NaMgAs [P4/nmm] was studied in hybrid DFT (HSE06), where its calculated electronic band gap equals 1.80 eV.

SnZr2N [#194] was studied in DFT (r2SCAN), where its average volume per atom equals 17.3 A^3/atom.

Within PBE0, ZrCaF6 [#132] is found to have a ΔEf of -4.01 eV/atom.

SnPd3Mg3Sb2 [#156] was studied in DFT (PBEsol), where its ρ equals 6.78 g/cc and its electronic DOS g(EF) equals 0.38 per eV per atom.

Within r2SCAN with independent particles and HSE06's gap, at long wavelengths, SnHg3F6 [#14] is found to have a static birefringence Δn (IPA) of 0.551 and an independent-particle refractive index in the long-wavelength limit of 1.92.

Within DFT (r2SCAN), Zr5Pb3Se [P63/mcm] is found to have a r2SCAN plasma frequency of 2.29 eV, an electrical resistivity due to phonon scattering at 77 K, calculated with Ziman's formula and the r2SCAN functional of 9.04 micro-ohm cm, a r2SCAN phonon-limited TCR at 300 K of 0.355 % per K, a r2SCAN Drude scattering time τ at 300 K of 17.9 fs, a maximum-to-minimum directional resistivity ratio from the r²SCAN functional of 2.23 and a minimum over directions of the r2SCAN phonon-limited resistivity ρ at 300 K of 32.90 micro-ohm cm.

Within PBEsol, with HSE06's band energies, K2ZnSn [Cmcm] (carriers: electrons) is found to have a mobility of electrons along the most favourable axis, calculated with full matrix elements of 83 cm²/(V s), an electron mobility weighted by the density-of-states effective mass to the power 3/2 of 53 cm²/(V s), an electron momentum relaxation time of 21 fs, an n-type Seebeck coefficient magnitude predicted by that model for 10¹⁸ carriers/cm³ of 480 μV/K, a percentage of n-type resistivity due to acoustic-phonon scattering, rounded to the nearest 5% of 0.0 % and a m*_DOS (electrons, HSE06 bands) of 0.99 m_e.

Ni3UB2 [#191] was studied in DFT (r2SCAN) (remark: the magnetic order is undecided), where its net magnetic moment μ equals 0.50 μB/atom.

Pb(OH)2 [Fdd2] was studied in r2SCAN+rVV10, where its ΔEf equals -1.11 eV/atom. When Pb(OH)2 (phase not stated) is measured, the formation enthalpy is -515.9 kJ/mol (298 K, precipitated).

GaZnYbH [#129] was studied in DFT (PBEsol), where its lowest principal resistivity ρ_min at 300 K (phonon scattering only) equals 12.56 micro-ohm cm, its resistivity anisotropy ρ_max/ρ_min equals 3.58, its phonon contribution to the electrical resistivity at 77 K (Ziman formula) equals 2.97 micro-ohm cm, its temperature coefficient of the phonon-limited resistivity at 300 K equals 0.39 % per K, its τ_Drude(300 K) equals 15.8 fs and its plasma frequency (PBEsol) equals 4.33 eV.

Within hybrid DFT (HSE06), AuAgCl4 [#15] is found to have a calculated electronic band gap of 1.85 eV.

Rb2NaScB2O6 [#164] was studied in hybrid DFT (HSE06), where its electronic part of the relative permittivity (εel) equals 2.88, its minimum optical phonon frequency at q = 0 equals 83 cm^-1 and its highest zone-centre vibrational frequency including the LO shift equals 1331 cm^-1.

Within DFT (r2SCAN), TaNaO3 [#161] is found to have a total (electronic + ionic) dielectric constant of 85.8. Measurements on TaNaO3 (Pnma) find a static permittivity of 113.8 (polycrystal, microwave measurement at 3.52 GHz).

CuCaP [#194] was studied in DD-r2SCANH with spin-orbit coupling, where its DD-r2SCANH minimum direct gap minus fundamental gap equals 1.00 eV.

Tl2GeF6 [#225] was studied in r2SCAN+rVV10, where its electron large-polaron effective mass equals 2.498 m_e, its Fröhlich αe equals 5.30, its large electron polaron binding energy equals 146.9 meV, its Fröhlich coupling constant for holes equals 10.70, its mean LO-phonon energy ELO equals 26 meV and its zero-frequency permittivity ε(0) used in polaron modelling equals 11.5.

Within hybrid DFT (HSE06), Cs2LiInF6 [Fm-3m] is found to have a calculated Eg^dir of 7.74 eV.

TiSb2O6 [#146] was studied in r2SCAN+rVV10, where its ρ equals 5.34 g/cc and its atomisation energy per atom equals 5.09 eV/atom.

Sr4LiN2F3 [#12] was studied in hybrid DFT (HSE06), where its calculated electronic band gap equals 2.55 eV.

Ag3AsO4 [P-43n] was studied in hybrid DFT (HSE06), where its calculated electronic band gap equals 1.32 eV. In experiments on it, the band gap is 1.55 eV (powder, diffuse reflectance).

Within r2SCAN+rVV10 with independent particles and HSE06's gap, at long wavelengths, CuNaS [#62] is found to have a static birefringence Δn (IPA) of 0.424 and an independent-particle refractive index in the long-wavelength limit of 2.12.

Within r2SCAN+rVV10, for the best-conducting or the mean polarisation, Au5Ga4Sb3 [R-3m] is found to have a lowest plasmon energy (best-conducting or mean polarization) of 13.40 eV.

Within DFT (r2SCAN), Ga2AuAgTe4 [#82] is found to have a ρ of 6.53 g/cc, an energy relative to competing phases of 18 meV per atom and an atomisation energy per atom of 2.93 eV/atom.

In2SiS3 [#2] was studied in r2SCAN+rVV10 with independent particles and HSE06's gap, where absorption reaches 1 per μm (remark: by direct transitions alone, 0.30 eV above the indirect gap), where its photon energy at which the absorption coefficient reaches 1 μm⁻¹ equals 2.10 eV.

Within r2SCAN+rVV10, Al5Sb3Te2 [#156] is found to have a ρ of 4.18 g/cc, an energy relative to competing phases of 38 meV per atom and an atomisation energy per atom of 3.48 eV/atom.

Within DFT (r2SCAN), Al5IrSc [#123] is found to have a ΔEf of -0.69 eV/atom.

Within DFT (r2SCAN), ordered BiOBr0.5Cl1.5 [#8] is found to have a net magnetic moment μ of 0.00 μB/atom.

Within DFT (r2SCAN), Ba2Ge2HF [#38] is found to have a net magnetic moment μ of 0.00 μB/atom.

Within r2SCAN+rVV10, AlScO3 [#161] is found to have a ΔEf of -3.59 eV/atom.

Within DFT (r2SCAN), Ga2Mg4CsGe2 [#123] is found to have a net magnetic moment μ of 0.00 μB/atom.

In2Au2MgLi3 [#115] was studied in DFT (r2SCAN), where its energy width ΔE of the transparent range above the lowest plasmon resonance equals 0.00 eV, its width of the hyperbolic energy window equals 0.00 eV, its metric chroma (C*) equals 48, its L* value equals 85, its a* equals 10 and its b* equals 47.

Within r2SCAN+rVV10, BaNa4Te2 [#6] is found to have an average volume per atom of 37.2 A^3/atom.

Within r2SCAN, of the electrons alone, TaO3CN [#4] is found to have a RI of 1.916 and a linear birefringence of 0.285.